Simulation summary

formula & symmetry & system & theory & remark & result & experiment \\
\hline
Ca2CdSb2 & Cmc21 & - & HSE & - & calculated band gap 0.96 eV & - \\
trigonal YAlSi2 & P-3m1, No. 164 & - & GGA-PBEsol & - & calculated band gap 0.00 eV & - \\
Sr3In2P4 & Pnnm & - & r²SCAN+rVV10 & - & share of the lattice thermal conductivity that is tunnelling between modes in r2SCAN with dispersion forces at 300 K 5 %; mean width of the phonons, as a share of their frequency, in r2SCAN with dispersion forces at 300 K 1.6 %; free path beyond which half of the heat is carried at 300 K by the Boltzmann equation in r2SCAN 36.4 nm; mean lattice thermal conductivity with one isotope of each element at 300 K by the Boltzmann equation in r2SCAN 2.94 W/(m K); share of the heat-carrying phonons' scattering that is by four-phonon collisions at 300 K by the Boltzmann equation in r2SCAN 10 %; lattice thermal conductivity in its best direction at 300 K by the Boltzmann equation in r2SCAN 4.65 W/(m K) & - \\
monoclinic Hg2O & P21/m, No. 11 & temperature: 600 & a constant relaxation time in r²SCAN with spin-orbit coupling & - & Seebeck coefficient without doping at 600 K -47 μV/K & - \\
BiBr3 & C2/m & - & r²SCAN+D4 & - & magnetic moment 0.00 μB/atom & - \\
trigonal GaSeBr & P3m1, No. 156 & - & r²SCAN+rVV10 & - & electron effective mass 0.19 m_e & - \\
hexagonal Li2Ca3PdPb3 & P-6m2, No. 187 & - & r²SCAN & - & volume 24.9 Å³/atom & - \\
rhombohedral In2ZrBr3Cl3 & R3, No. 146 & - & r²SCAN+rVV10 with independent particles and HSE06's gap & - & electronic permittivity by independent particles 4.69; Abbe number 11.4; spread of the onset of absorption between polarisations 0.04 eV; limiting solar efficiency of a film 500 nm thick 2.0 %; absorption coefficient at 589 nm 0.00 per μm & - \\
BiSI & Pmmn & - & HSE06+D3 & - & magnetic moment 0.00 μB/atom & - \\
YSiB3O8 & P212121 & - & r²SCAN & - & density 3.73 g/cm³; cohesive energy 6.83 eV/atom & - \\
tetragonal KCu4S3 & P4/mmm, No. 123 & - & r²SCAN & - & volume 17.3 Å³/atom & - \\
L21 Mn2CrAl & - & - & GGA-PBE & - & magnetic moment 0.26 μB/atom & - \\
orthorhombic BaPbTi2O6 & Pmm2, No. 25 & - & r²SCAN & - & volume 13.0 Å³/atom & - \\
PtP2I2 & P21/c & - & r²SCAN+rVV10 & - & volume 27.8 Å³/atom & - \\
cubic Pd2InSn & Fm-3m, No. 225 & - & r²SCAN & - & magnetic moment 0.00 μB/atom & - \\
orthorhombic CaCuGa & Pnma, No. 62 & - & r²SCAN & - & magnetic moment 0.00 μB/atom & - \\
orthorhombic GeNbS4 & Amm2, No. 38 & - & r²SCAN & - & transmittance of daylight through a film 200 nm thick 21 %; reflectance at 555 nm 24 %; plasmonic quality −ε1/ε2 at 555 nm 0.00; contrast of the reflectance between polarisations at 555 nm 12 points & - \\
2H-CuScO2 & P63/mmc & - & r²SCAN, of the electrons alone, at long wavelengths & - & refractive index 2.350; birefringence 0.189 & - \\
half-Heusler YPtSb & - & - & HSE & - & volume 23.6 Å³/atom & volume 23.05 Å³/atom (diffraction) \\
cubic Li2CdAl & F-43m, No. 216 & nonmagnetic calculation & r²SCAN & - & formation energy -0.23 eV/atom & - \\
tetragonal Li2Sc2Zr2Pt5 & I4/mmm, No. 139 & - & r²SCAN & - & formation energy -1.02 eV/atom & - \\
BaSi2B2O8 & P-3 & - & r²SCAN & - & energy above competing phases 11 meV/atom & - \\
NaSbO2 & P21/m & - & the Bethe-Salpeter equation (on r²SCAN's bands) & - & binding energy of the lowest singlet exciton by the Bethe-Salpeter equation 0.241 eV; height of the first bright exciton above the lowest singlet 0.000 meV & - \\
tetragonal NaLi2BN2 & I4/mmm, No. 139 & - & GGA-PBEsol & without LO-TO splitting & highest zone-center phonon 1709 cm-1 & - \\
rhombohedral BaUO4 & R-3m, No. 166 & - & r²SCAN & - & density 8.12 g/cm³; energy above competing phases 79 meV/atom; cohesive energy 6.51 eV/atom & BaUO4 (orthorhombic, Pbcm): density 7.56 g/cm³ (298 K) \\
tetragonal RaPH & P4/nmm, No. 129 & - & LDA & - & depth of absorption at 30.4 nm by TDDFT 130.7 nm; depth of absorption at 58.4 nm by TDDFT 11.7 nm; reflectance at 30.4 nm by TDDFT 0.25 %; reflectance at 58.4 nm by TDDFT 7.9 %; depth of absorption at 30.4 nm over that at 58.4 nm 11.2 & - \\
tetragonal LiNiAl5 & P4/mmm, No. 123 & - & GGA-PBEsol & - & logarithmic mean energy of the phonons that couple 21.7 meV; product of λ and the phonons' mean square energy 267 meV² & - \\
orthorhombic MnAlB & Cmcm, No. 63 & - & GGA-PBE & - & volume 10.2 Å³/atom & - \\
tetragonal Mg2Ir5SiB2 & P4/mbm, No. 127 & - & a learned potential, Reuss's bound at 300 K, on a structure that the potential relaxed and DFT didn't & - & Reuss bulk modulus at 300 K by a learned potential 246.7 GPa & - \\
monoclinic Hg2Sb4O5Br4 & P21/c, No. 14 & - & r²SCAN & - & density 5.49 g/cm³; energy above competing phases 16 meV/atom; cohesive energy 3.10 eV/atom & - \\
monoclinic NaVO3 & P21/m, No. 11 & - & evGW0 & - & calculated band gap 6.09 eV & NaVO3 (C2/c): band gap 3.1 eV (powder, 295 K, diffuse reflectance) \\
monoclinic IrPt3B2 & Pm, No. 6 & - & time-dependent LDA & - & main peak of electron energy loss by TDDFT 30.4 eV & - \\